Compound  Space group  Case  lab value  Theory  Remark  Result
ScGaAlP3  C222, #21  -  -  PBEsol  -  energy of mixing from Ga2AlP3 and Sc2AlP3 in the C222 structure 42.16 meV/atom
ordered Mg0.2Hg0.4Zn0.4Te  I-4m2, #119  -  -  PBEsol+D3  -  hole mass (harmonic mean over directions) 0.134 m_e
Rb2K2OBr2  I4/mmm, #139  neutral K_i center, supercell size: 35 atoms  -  r2SCAN  -  largest shift of a host atom 0.490 Å
LiC2HO2  P-1, #2  -  -  HSE06  -  calculated band gap 4.59 eV
Au5Ag4In2  Pbam  -  -  PBEsol  -  lattice constant a 6.969 Å; lattice constant b 18.64 Å; lattice constant c 3.061 Å; density 13.75 g/cm³; mean distance to the nearest neighbour 2.842 Å; shortest distance between two atoms 2.834 Å
ordered Ba0.5Sr0.5ZnSi0.5Sn0.5  P3m1, #156  -  -  MACE-MPA-0 (machine-learned potential)  -  bulk modulus 40 GPa
Sr2GdO4  Pbam, #55  -  -  MACE-MPA-0 (machine-learned potential)  -  bulk modulus 87 GPa
Sr2FeO3Br  P4/nmm, #129  two-dimensional structure, 2-layer-thick film  -  r2SCAN+D3(BJ)  doubtful  work function 4.96 eV
GdFe2B2  I4/mmm, #139  (100) surface, slab thickness = 5.4 Å  -  HISS  -  density of states within about 0.2 eV of the Fermi level 0.244 states/eV per atom; spin polarisation near the Fermi level 38.43 %; largest spin moment on one atom 6.969 μB
KBiSTe  R3m  (11-20) surface, 8.6 Å film  -  SG4  doubtful: it includes the strain energy of another functional's geometry  surface energy 0.31 J/m²
YHf2Zr3N6  C2/m, #12  (100) surface, slab thickness = 13.7 Å  -  r2SCAN  -  work function 2.16 eV
Sc5NO5  C2/m  -  -  HISS  -  density of states within about 0.4 eV of the Fermi level 0.203 states/eV per atom
BNbO4  F-43m  -  BNbO4 (zircon type, I41/amd): density 5.27 g/cm³ (X-ray density)  HSE06  -  lattice constant a 7.567 Å; density 2.571 g/cm³; mean distance to the nearest neighbour 1.517 Å; shortest distance between two atoms 1.457 Å
BaZnTiSe4  P4/nbm, #125  -  -  mBEEF  -  calculated band gap 2.07 eV
CuRhAl3  P3m1, #156  -  -  PBEsol  -  density of states within about 0.4 eV of the Fermi level 0.249 states/eV per atom; energy of mixing from Cu2Al3 and Rh2Al3 in the P-3m1 structure -100.1 meV/atom
BaO8Cl2  Fddd, #70  -  a = 7.286, b = 11.688, c = 14.304 Å (298 K, diffraction, on the paper's own axes)  r2SCAN  -  lattice constant a 7.280 Å; lattice constant b 11.70 Å; lattice constant c 14.40 Å
Ta7PbW8  Amm2, #38  dopant pair: middle  -  r2SCAN+SOC  doubtful: it includes the strain energy of another functional's geometry  interaction energy of the pair (negative for attraction) -0.034 eV
YLuO3  R-3, #148  (10-11) surface, slab thickness = 9.3 Å  -  HSE06  -  ionization potential 5.65 eV
MgAu8Al2  C2/m, #12  (001) surface, slab thickness = 12.4 Å  -  WC  -  work function 4.59 eV
ordered Ga0.5Al0.5As0.5Sb0.5  Pmm2, #25  (010) surface, slab thickness = 18.8 Å  -  HSE06  -  mean distance to the nearest neighbour 2.530 Å; distance between the film's outermost nuclei 17.55 Å; shortest distance between two atoms 2.426 Å
ScPtZn  P31m  -  -  r2SCAN+D3(BJ)  -  density of states within about 0.4 eV of the Fermi level 0.637 states/eV per atom
Li9Mg2CoO3  P-3m1, #164  -  -  r2SCAN-L  -  density of states within about 0.4 eV of the Fermi level 0.401 states/eV per atom; spin polarisation near the Fermi level -43.94 %; largest spin moment on one atom 1.716 μB
CoSi4  P3_121, #152  -  -  LDA  doubtful: the average over energy may be far from the value at the Fermi level itself, and can even change the other way  density of states within about 0.4 eV of the Fermi level 0.234 states/eV per atom
SrGeF6  R-3  neutral Ge vacancy, 32-atom cell  -  PBEsol+U  -  net spin moment of the cell 2 μB; largest spin moment on one atom 0.849 μB